DFT results

At the DFT-PBE level, CuAl2-type Ta2Ni [I4/mcm] shows a mean density of states in a window of roughly ±0.2 eV centred on E_F of 0.976 states/eV per atom.

At the DFT-PBE level, CdZnSSe [Pmm2] shows a Debye temperature from elastic constants of 242.3 K.

At the DFT (r2SCAN) level, nickel monoaluminide [R-3m] (started as CuPt type) shows a volume of 12.2 A^3/atom. When NiAl (Pm-3m) is measured, the volume is 11.96 Å³/atom (diffraction).

According to MACE-MPA-0+D3(BJ) (machine-learned potential), Al4Se3S [P3m1] has a stiffness matrix element C44 of 16.17 GPa and a ν_VRH of 0.258.

At the DFT (r2SCAN) level, ZrMoCSi [R3m] shows a mean density of states in a window of roughly ±0.2 eV centred on E_F of 0.299 states/eV per atom and an average Fermi velocity of 2.994 10⁵ m/s.

At the DFT-PBEsol level, δ3-molybdenum mononitride (-2% uniaxial strain along [0001]) (remark: doubtful) shows a strain-induced change in total energy of 8.155 meV/atom.

At the GW (G0W0@PBEsol) level, InGa2AlO6 [R3] shows a calculated energy gap of 4.44 eV.

At the DFT-PBEsol level, Sr3TiRuO7 [I4mm] (-4.5% biaxial strain in the (110) plane, other dimensions held) shows a mean density of states in a window of roughly ±0.4 eV centred on E_F of 0.258 states/eV per atom, a spin polarization near the Fermi level of 2.94 %, a strain-induced change in total energy of 68.67 meV/atom and an average in-plane stress (σ_xx + σ_yy)/2 (tensile > 0) of -21.33 GPa.